Calculated properties

Calculations on cubic perovskite SnPbO$_3$ with LDA yield a calculated E$_g$ (direct) of 2.315 eV. As measured, SnPbO3 (Fd-3m) has a band gap of 2.8 eV (powder, UV-vis diffuse reflectance).

With PBE, we obtain for AlSc$_2$N$_3$ [Immm, No. 71] (remark: doubtful: it includes the strain energy of another functional's geometry) a ΔE relative to the C2/m ordered structure (44% unlike pairs) of 16.13 meV/atom.

With LDA+U, we obtain for TiZrSr$_2$O$_6$ [I4/m, No. 87] an average volume per atom of 12.5 Å³ per atom.

With LDA, we obtain for IrLaGe$_3$ [I4mm, No. 107] (2 GPa) an average volume per atom of 18.8 Å³ per atom.

With HSE06, we obtain for Zn$_2$Pb$_2$S$_3$Se [P3m1, No. 156] a calculated bandgap of 1.28 eV.

Calculations on SnRuSr$_2$O$_6$ [I4/m, No. 87] (uniaxially strained by +0.8% along [001]) with PBEsol yield a net magnetic moment μ of 0.20 μB per atom.

With LAK, we obtain for Al$_8$ZrBa [C2/m, No. 12] (remark: doubtful: it includes the strain energy of another functional's geometry) a formation energy per atom of -0.15 eV atom⁻¹.

Calculations on WTaN$_2$ [Imm2, No. 44] with PBEsol yield an average volume per atom of 10.4 Å³ per atom.

Calculations on zinc blende LiCl with r2SCAN+D4 yield a calculated bandgap of 6.76 eV. In the lab, LiCl (rock salt, Fm-3m) shows a band gap of 9.4 eV (mostly low-temperature values).

With SevenNet-0 (machine-learned potential), we obtain for AgSrSCl [P4/nmm, No. 129] (remark: without LO-TO splitting) a highest-frequency Γ mode without LO–TO splitting of 243 cm⁻¹.

Calculations on CrAuTe$_2$ [P$\bar{3}$m1, No. 164] with PET-OMat-S (machine-learned potential) yield an average volume per atom of 23.7 Å³ per atom.

Calculations on HfGeO$_4$ [I$\bar{4}$m2, No. 119] (cell parameters taken from HfSiO$_4$) with LDA yield an average nearest-neighbor distance of 1.861 angstrom and a Ge-site bond length averaged over the 6 nearest neighbours of 1.856 angstrom.

Calculations on WSnO$_5$ [Cm, No. 8] (2.5 GPa) with r2SCAN yield a calculated E$_g$ (direct) of 2.582 eV.

With PBEsol, we obtain for a freestanding sheet of CrI$_3$ a maximum local spin moment of 2.915 μ_B.

Calculations on WLi$_8$O$_6$ [R$\bar{3}$, No. 148] ((0001) plane strained biaxially by +3%) with PBEsol yield a strain-induced change in total energy of 8.892 meV/atom and an average in-plane stress (σ$_{xx}$ + σ$_{yy}$)/2 (tensile > 0) of 5.507 GPa.

With HSE03, we obtain for Ge5Si9 [R3m] (+1% biaxial strain in the (10-10) plane) a calculated bandgap of 0.63 eV.

Calculations on AlGaO$_3$ [R3c, No. 161] (cell parameters taken from LuAlO$_3$) with rSCAN yield a calculated E$_g$ (direct) of 2.976 eV. Experiment gives AlGaO3 (alloy, R-3c) a band gap of 6.45 eV (film, XPS energy-loss onset).

With LDA, we obtain for SnNiRuSi [Pmn2$_1$, No. 31] ((100) plane strained biaxially by +1.6%) a mean density of states in a window of roughly ±0.2 eV centred on E$_F$ of 0.467 states/eV per atom.

Calculations on RuIrNiAl [R3m] with PBE yield an average volume per atom of 13.6 Å³ per atom.

With SevenNet-l3i5 (machine-learned potential), we obtain for RuFe [P4/mmm, No. 123] (uniaxially strained by +0.5% along [100]) an average volume per atom of 12.3 Å³ per atom.

Calculations on NiCuV [Imm2, No. 44] with PET-OMat-S (machine-learned potential) yield a lowest ω$_{opt}$(Γ) (< 0 if imaginary) of 162.3 cm⁻¹.

With GFN1-xTB (tight binding), we obtain for In4P2AsSb [Pmm2] an average volume per atom of 28.7 Å³ per atom.

With PBE, we obtain for HfZrTi2W8 [P3m1] (-1.2% biaxial strain in the (0001) plane) an average volume per atom of 17.8 Å³ per atom.

With PBE, we obtain for WTiO$_5$ [Pmm2, No. 25] (uniaxial strain ∥ [010]: +1.6%, transverse dimensions constant) a strain-induced change in total energy of 2.279 meV/atom and an applied uniaxial stress (σ > 0 for tension) of 3.755 GPa.